| Formula | Symmetry | Case | Theory | Remark | Result | lab value |
|---|---|---|---|---|---|---|
| ordered BaHf0.25Zr0.75O3 | Im-3m | ε_biax = +2% in the (001) plane, all other strains zero | LDA | - | computed energy band gap 3.0 eV | - |
| ordered BiSbS1.5Te1.5 | Cm | biaxially strained by -1% in the (010) plane | PBE+D3(BJ) | - | longest center-to-vertex distance in the Sb coordination polyhedron 2.727 Å; ε⊥ (normal to the (010) plane) 0.637 % | - |
| Ac2SnZn | Fm-3m | - | PBEsol | - | volume per atom 31 A^3/atom | - |
| SSeW | P3m1 | - | HSE06 | - | computed energy band gap 1.3 eV | SSeW (P3m1): optical gap 1.89 eV (film, 1 layer, 4 K, reflectance contrast and photoluminescence) |
| Co3RuSi8 | Cmmm | - | PBE+rVV10L | - | computed energy band gap 0.0 eV | - |
| GeMgO2 | Amm2 | 15 GPa | HSE06@PBE | - | computed energy band gap 1.5 eV | - |
| BaH2 (barium hydride) | P42/mnm | - | PBE0@PBE | - | computed energy band gap 3.6 eV | - |
| Cd4Hg2S5Se | P3m1 | ε_biax = +4.5% in the (11-20) plane, all other strains zero | HSEsol | doubtful: it includes the strain energy of another functional's geometry | total energy per atom referenced to zero strain 46.73 meV atom⁻¹ | - |